Measurements on BN (cubic, F-43m) find an electron affinity of -0.3 eV. revPBE gives the w-boron nitride(10-10) surface (P6_3mc) (4.4 Å thick film) an electron affinity of 1.0 eV.

Experimentally, SiO2 (amorphous) has an electron affinity of 0.9 eV (300 K, approximate). r²SCAN predicts that the silicon dioxide(010) surface (Pna2_1) (7.1 Å thick film) has an electron affinity of 3.9 eV.

DFT-LDA gives the SnSiGe2(001) surface (C2/m) (14.2 Å slab, dangling bonds saturated with H) an electron affinity of 4.3 eV.

r²SCAN gives a two-dimensional structure of In4Se3S (remark: doubtful) an electron affinity of 4.3 eV.

GGA-PBE predicts that the PdLi2H4(101) surface (I4/mmm) (11.0 Å thick film) has an electron affinity of 3.7 eV.

GGA-PBEsol predicts that the BiNbLi2O6(11-20) surface (R-3) (10.4 Å thick film) has an electron affinity of 6.2 eV.

GGA-PBEsol predicts that a neutral S vacancy in a sheet of PtS2 (under +2% of biaxial strain in its plane, 36-atom cell) (remark: doubtful) has an electron affinity of 5.0 eV.

PBE0 gives the aluminium niobate(010) surface (Pbcn) (16.9 Å thick film) an electron affinity of 3.3 eV.

DFT-LDA gives a sheet of Zn2PI (R3m) (3 layers) (remark: doubtful) an electron affinity of 3.8 eV.

LAK gives a two-dimensional structure of Sb2SeTe2 an electron affinity of 3.9 eV.

GGA-PBEsol predicts that a sheet of AlP has an electron affinity of 3.1 eV.

PBEsol+D3(BJ) gives a two-dimensional structure of GaSBr an electron affinity of 4.9 eV.

HSEsol predicts that a sheet of BiSbSeTe2 has an electron affinity of 4.4 eV.

GGA-PBEsol gives the (001) surface of GeSi3 (P2/m) (20.3 Å film, hydrogen-capped) an electron affinity of 3.8 eV.

GGA-PBEsol gives the scandium(III) oxide(100) surface (C2/m) (22.5 Å thick film) an electron affinity of 2.8 eV.

HSE gives a sheet of SnO an electron affinity of 2.1 eV.

GGA-PBE predicts that a (110)-oriented film of gallium(III) arsenide (around 8 angstroms thick, outermost arsenic swapped out for phosphorus) has an electron affinity of 4.1 eV.

HSE gives the ZnMg3O4(010) surface (C2/m) (6.0 Å thick film) an electron affinity of 2.8 eV.

Experimentally, GeSe (Pnma) has an electron affinity of 4.27 eV (ionisation energy less the band gap). r²SCAN predicts that a two-dimensional structure of α-germanium monoselenide (Pnma) (2 ML) has an electron affinity of 3.5 eV.

HSEsol gives the GeSiN2O(010) surface (Cm) (8.9 Å thick film) an electron affinity of 4.2 eV.

GGA-PBEsol predicts that the Y2LiNaSe4(010) surface (C2/m) (6.1 Å thick film) has an electron affinity of 3.3 eV.

GGA-PBEsol gives the CuPt-ordered In2AsSb(11-20) surface (6.7 Å thick film) an electron affinity of 4.5 eV.

In experiments on ZnS (zincblende, F-43m), the electron affinity is 3.9 eV. PBE+D3 gives the wurtzite zinc(II) sulfide(10-10) surface (P6_3mc) (9.8 Å thick film) an electron affinity of 3.6 eV.

Measurements on HfO2 (phase not stated) find an electron affinity of 2.7 eV. HSE06@PBE predicts that the hafnium dioxide(001) surface (Pbca) (5.1 Å thick film) has an electron affinity of 3.6 eV.

GGA-PBEsol gives the MnCdSSe(11-20) surface (R3m) (3.8 Å thick film) (remark: not the ground state) an electron affinity of 4.4 eV.

HSE06+D3(BJ)-ATM predicts that the (11-20) surface of In2Al3Sb5 (R3m) (9.0 Å film) has an electron affinity of 3.8 eV.

PBE+D3(BJ) gives the AlGaSb2(11-20) surface (R3m) (8.8 Å thick film) an electron affinity of 4.0 eV.

revPBE+D3(BJ) predicts that a two-dimensional structure of SnGeS2Se2 (Cm) (2 ML) has an electron affinity of 5.6 eV.

In the lab, ZrO2 (phase not stated) shows an electron affinity of 2.5 eV. RPBE gives the zirconium oxide(100) surface (P4_2/nmc) (3.6 Å thick film) an electron affinity of 2.2 eV.

PBE+D3(BJ) predicts that a two-dimensional structure of Pb3K2C3O9F2 (P6_3/mmc) (2 ML) has an electron affinity of 2.0 eV.

GGA-PBEsol gives the (10-10) surface of Al6C3SeS2 (P31m) (10.4 Å film) an electron affinity of 3.3 eV.

As measured, the (100) surface of Ga2O3 (C2/m) has an electron affinity of 4 eV (single crystal, (100) face, photoemission spectroscopy). RPBE gives the monoclinic gallia(100) surface (6.1 Å thick film) an electron affinity of 4.7 eV.